Q: What does DFT-r2SCAN give for AlTaO4 (Cmmm, No. 65)?
A: The main component Vzz of the EFG tensor at Al is -1.39 ×10²¹ V/m², the asymmetry parameter of the electric field gradient at Al is 0.69, the size of the Al NMR quadrupolar coupling CQ is 4.91 MHz, the position of the highest-frequency peak in the aluminum NQR spectrum is 1.37 MHz, the main component Vzz of the EFG tensor at Ta is -20.5 ×10²¹ V/m² and the asymmetry parameter of the electric field gradient at Ta is 0.70.

Task: estimate the r²SCAN+rVV10 result for Cs2KAcCl6 (P21/c, No. 14).
Answer: main component Vzz of the EFG tensor at Cs -2.62 ×10²¹ V/m², asymmetry parameter of the electric field gradient at Cs 0.32, size of the Cs NMR quadrupolar coupling CQ 0.217 MHz, position of the highest-frequency peak in the cesium NQR spectrum 0.046 MHz, main component Vzz of the EFG tensor at K 0.44 ×10²¹ V/m² and asymmetry parameter of the electric field gradient at K 0.41

Task: estimate the r²SCAN+rVV10 result for Bi2SnS4 (Pnma, No. 62).
Answer: main component Vzz of the EFG tensor at Sn -11.8 ×10²¹ V/m² and asymmetry parameter of the electric field gradient at Sn 0.01

Task: estimate the DFT-r2SCAN result for TiAl3 (P63/mmc).
Answer: main component Vzz of the EFG tensor at Ti -0.07 ×10²¹ V/m², asymmetry parameter of the electric field gradient at Ti 0.00, size of the Ti NMR quadrupolar coupling CQ 0.421 MHz, position of the highest-frequency peak in the titanium NQR spectrum 0.090 MHz, main component Vzz of the EFG tensor at Al -1.07 ×10²¹ V/m² and asymmetry parameter of the electric field gradient at Al 0.31
Measurements on TiAl3 (I4/mmm) find a quadrupole coupling of 14.39 MHz (for Ti, for ⁴⁹Ti, at room temperature, by nuclear magnetic resonance).

Task: estimate the DFT-r2SCAN result for CoPd (Cmmm, No. 65).
Answer: main component Vzz of the EFG tensor at Co 2.31 ×10²¹ V/m², asymmetry parameter of the electric field gradient at Co 0.26, size of the Co NMR quadrupolar coupling CQ 23.5 MHz, position of the highest-frequency peak in the cobalt NQR spectrum 5.00 MHz, main component Vzz of the EFG tensor at Pd 1.79 ×10²¹ V/m² and asymmetry parameter of the electric field gradient at Pd 0.99

Task: estimate the DFT-r2SCAN result for C14 Laves phase Na2Ba (P63/mmc).
Answer: main component Vzz of the EFG tensor at Ba 0.46 ×10²¹ V/m², asymmetry parameter of the electric field gradient at Ba 0.00, size of the Ba NMR quadrupolar coupling CQ 2.63 MHz and position of the highest-frequency peak in the barium NQR spectrum 1.31 MHz

Q: What does r²SCAN+rVV10 give for ordered Ba1.5Ca0.5Pd (C2/m, No. 12)?
A: The main component Vzz of the EFG tensor at Ca is 1.18 ×10²¹ V/m², the asymmetry parameter of the electric field gradient at Ca is 0.07, the size of the Ca NMR quadrupolar coupling CQ is 1.16 MHz and the position of the highest-frequency peak in the calcium NQR spectrum is 0.249 MHz.

Q: What does r²SCAN+U+rVV10 give for HgVSbCl6 (P312, No. 149)?
A: The main component Vzz of the EFG tensor at V is 7.02 ×10²¹ V/m², the asymmetry parameter of the electric field gradient at V is 0.00, the size of the V NMR quadrupolar coupling CQ is 8.83 MHz, the position of the highest-frequency peak in the vanadium NQR spectrum is 1.89 MHz, the main component Vzz of the EFG tensor at Sb is 2.28 ×10²¹ V/m² and the asymmetry parameter of the electric field gradient at Sb is 0.00.

Q: What does r²SCAN+rVV10 give for La4Sb2AsN2 (C2/m, No. 12)?
A: The main component Vzz of the EFG tensor at Sb is 29.2 ×10²¹ V/m², the asymmetry parameter of the electric field gradient at Sb is 0.82, the size of the Sb NMR quadrupolar coupling CQ is 383 MHz, the position of the highest-frequency peak in the antimony NQR spectrum is 104 MHz, the main component Vzz of the EFG tensor at As is 5.14 ×10²¹ V/m² and the asymmetry parameter of the electric field gradient at As is 0.81.

Task: estimate the r²SCAN+rVV10 result for La5Sb2 (C2/c, No. 15).
Answer: main component Vzz of the EFG tensor at Sb 7.19 ×10²¹ V/m², asymmetry parameter of the electric field gradient at Sb 0.61, size of the Sb NMR quadrupolar coupling CQ 94.4 MHz and position of the highest-frequency peak in the antimony NQR spectrum 26.6 MHz

Task: estimate the DFT-r2SCAN result for YbYAl6(BO3)8 (R32).
Answer: main component Vzz of the EFG tensor at Y -4.31 ×10²¹ V/m² and asymmetry parameter of the electric field gradient at Y 0.07

Q: What does DFT-r2SCAN give for BaAu11Al (C2/m, No. 12)?
A: The main component Vzz of the EFG tensor at Ba is -2.15 ×10²¹ V/m², the asymmetry parameter of the electric field gradient at Ba is 0.47, the size of the Ba NMR quadrupolar coupling CQ is 12.3 MHz, the position of the highest-frequency peak in the barium NQR spectrum is 6.37 MHz, the main component Vzz of the EFG tensor at Al is -2.98 ×10²¹ V/m² and the asymmetry parameter of the electric field gradient at Al is 0.12.